First-principles data

monoclinic CuMgZn (Pm, #6) | PET-MAD-S 1.6 (machine-learned potential) (remark: doubtful) | E_form: -0.07 eV atom⁻¹
BaNbNO2 (P4mm) | RPA@r²SCAN | E_form: -2.44 eV atom⁻¹
rhombohedral vanadium aluminum carbide (V2AlC) (R-3m, #166) | PET-OMat-S (machine-learned potential) | E_form: -0.48 eV atom⁻¹; vs experiment: V2AlC (P63/mmc): formation enthalpy -188 kJ/mol, or -0.488 eV per atom (give or take 0.037, at 298 K, from a reaction's equilibrium temperature)
GeSiO4 (Cmmm) | DFT (PBEsol) | E_form: -2.26 eV atom⁻¹
cubic HfIrLiSi (F-43m, #216) | RPA@r²SCAN | E_form: -0.79 eV atom⁻¹
trigonal N4TiVZr2 (P3m1, #156) | DFT (r2SCAN) | E_form: -1.57 eV atom⁻¹
HfMoTiN3 (P-3m1) | r²SCAN+D3(BJ) | E_form: -1.39 eV atom⁻¹
RbCu3TeSe (P3m1) | DFT (r2SCAN) | E_form: -0.41 eV atom⁻¹
cubic O8Pb6Si (F-43m, #216) | DFT (r2SCAN) | E_form: -1.61 eV atom⁻¹
monoclinic PdSSnTe3 (Cm, #8) | PET-OMat-S (machine-learned potential) (remark: doubtful: it includes the strain energy of another functional's geometry) | E_form: -0.15 eV atom⁻¹
tetragonal AlCa2Ir2Si (P4mm, #99) | DFT (LDA) | E_form: -0.80 eV atom⁻¹
triclinic Li3NaO6Sn2 (P1, #1) | DFT (LDA) | E_form: -2.02 eV atom⁻¹
rhombohedral AgGaSrZn (R3m, #160) | DFT (r2SCAN) | E_form: -0.29 eV atom⁻¹
trigonal ReS3SeTi (P3m1, #156) | DFT (PBEsol) (remark: doubtful: it includes the strain energy of another functional's geometry) | E_form: -0.75 eV atom⁻¹
orthorhombic GeTaV (Imma, #74) | DFT (r2SCAN) | E_form: -0.28 eV atom⁻¹
orthorhombic Mn6NbTa2V3 (Cmmm, #65) | DFT (PBEsol) (remark: doubtful: it relaxed to a cell whose proportions differ from the given one's by over 8%) | E_form: -0.24 eV atom⁻¹